{"compound": "K1 Nd1 O3 Pd1", "space_group": "C2/m", "method": "r²SCAN, with a core hole", "mean EB(O 1s) with the core hole included [eV]": 528.68, "maximum O 1s BE difference between sites [eV]": 0.92}
{"compound": "Br2 Zr1", "space_group": "C2/m", "method": "r²SCAN+rVV10", "ρ_calc [g/cm³]": 5.36, "decomposition energy ΔEd (compound minus competing phases) [meV/atom]": 13, "cohesion energy [eV atom⁻¹]": 4.48, "measured": "Br2 Zr1 (phase not stated): density 5 g/cm³"}
{"compound": "SrPtP", "space_group": "P-6m2", "system": "wavelength: 633, thickness: 10", "method": "r²SCAN, for the best-conducting or the mean polarisation", "lowest plasmon resonance energy (max-conductivity or avg. polarization) [eV]": 1.08, "photon energy at which the interband ε2 reaches 1 for the best-conducting or the mean polarization [eV]": 1.06}
{"compound": "ordered Zr0.5Ti0.5Te2", "space_group": "P2/m", "method": "r²SCAN+rVV10", "theoretical E_gap [eV]": 0.00}
{"compound": "ThBrCl", "space_group": "P3m1", "method": "r²SCAN+rVV10", "magnetic moment per atom [μB per atom]": 0.00}
{"compound": "rhombohedral Bi2Te3", "space_group": "R-3m", "method": "r²SCAN, of the electrons alone, at long wavelengths", "Δn": 0.997, "index of refraction (n)": 4.923, "measured": "refractive index 9.2 (single crystal, at 11000 nm, 118 K, infrared)"}
{"compound": "Cs1 Ta3 Te3", "space_group": "P6_3/m", "method": "r²SCAN+rVV10", "ρ_calc [g/cm³]": 8.24, "cohesion energy [eV atom⁻¹]": 5.24}
{"compound": "ordered AgI0.75Br0.25", "space_group": "Pm-3m", "method": "HSE06", "theoretical smallest direct gap [eV]": 3.08}
{"compound": "Al1 Ca2 P3 Pt7", "space_group": "I-4m2", "method": "r²SCAN", "ρ_calc [g/cm³]": 11.99, "decomposition energy ΔEd (compound minus competing phases) [meV/atom]": -18, "cohesion energy [eV atom⁻¹]": 5.45, "electronic DOS g(EF) [per eV per atom]": 0.30}
{"compound": "Br1 Cl1 Zr1", "space_group": "P-3m1", "method": "r²SCAN+rVV10", "theoretical E_gap [eV]": 0.69}
{"compound": "Li5 Nb5 O24 W3", "space_group": "P1", "method": "HSE06", "theoretical E_gap [eV]": 4.32}
{"compound": "Ag1 F3 Rb1", "space_group": "I4/mcm", "method": "anisotropic Eliashberg theory in PBEsol", "superconducting transition temperature from anisotropic Eliashberg theory [K]": 0.6}